Calculated properties

Q: What does PBE+D3(BJ) give for the (100) facet of rutile germanium oxide [P4₂/mnm] (d_slab = 6.7 Å)?
A: The electron affinity (EA) is 6.17 eV.

Q: What does DFT (PBE) give for the (110) surface of zinc-blende CdTe [F-43m] (4.7 Å film)?
A: The electron affinity (EA) is 3.49 eV.
In the lab, CdTe (zinc blende, F-43m) shows an electron affinity of 4.3 eV.

Task: estimate the PBE0@PBE result for the (010) facet of triclinic ruthenium tetraphosphide (d_slab = 13.2 Å).
Answer: electron affinity (EA) 4.55 eV

Task: estimate the PBE+D3 result for the (110) facet of cubic indium(III) phosphide [F-43m] (d_slab = 12.6 Å).
Answer: electron affinity (EA) 4.20 eV
Experiment gives it an electron affinity of 4.4 eV ((110) face, derived from the photoelectric threshold).

Q: What does DFT (PBE) give for the (100) facet of ordered Si₀.₅Ge₀.₅ [Pmma] (hydrogen-terminated film, 7.9 Å thick)?
A: The electron affinity (EA) is 3.32 eV.

Q: What does PW91 give for the (010) facet of GaAlS₃ (gallium aluminum sulfide) [C2/m] (d_slab = 3.6 Å)?
A: The electron affinity (EA) is 3.98 eV.

Q: What does DFT (PBEsol) give for the (11-20) facet of ordered Cd₀.₅Hg₀.₅S [P3m1] (d_slab = 4.2 Å)?
A: The electron affinity (EA) is 4.02 eV.

Task: estimate the DFT (PBEsol) result for the (0001) facet of beta-silicon nitride (d_slab = 4.4 Å).
Answer: electron affinity (EA) 4.63 eV
Experimentally, Si3N4 (amorphous) has an electron affinity of 2.1 eV.

Task: estimate the DFT (PBE) result for the (11-20) surface of Al5AsSb4 [R3m] (8.6 Å film).
Answer: electron affinity (EA) 4.21 eV

Task: estimate the r2SCAN meta-GGA result for the (11-20) facet of TiSiC₂ [P3m1] (d_slab = 9.7 Å).
Answer: electron affinity (EA) 3.21 eV

Q: What does r²SCAN+rVV10 give for the (010) surface of TaVO5 [P21/m] (3.7 Å film)?
A: The electron affinity (EA) is 4.95 eV.

Task: estimate the DFT-LDA result for a (111) film of CaF2 (about 9 Å thick, with Cl for the outermost F).
Answer: electron affinity (EA) 3.51 eV

Q: What does PBEsol+D3(BJ) give for the (110) facet of LaSO [Cmce] (d_slab = 10.9 Å)?
A: The electron affinity (EA) is 1.70 eV.

Task: estimate the DFT (PBE) result for the (11-20) facet of ordered In₀.₅Ga₀.₅N [R3m] (d_slab = 5.1 Å).
Answer: electron affinity (EA) 4.56 eV

Q: What does PBEsol+D3 give for a sheet of ordered InSe₀.₇₅S₀.₂₅ [Cm] (1L) (remark: doubtful)?
A: The electron affinity (EA) is 4.43 eV.

Q: What does r2SCAN meta-GGA give for the (10-10) facet of wurtzite indium(III) nitride (d_slab = 12.4 Å)?
A: The electron affinity (EA) is 4.92 eV.
In the lab, InN (P63mc) shows an electron affinity of 5.8 eV (approximate).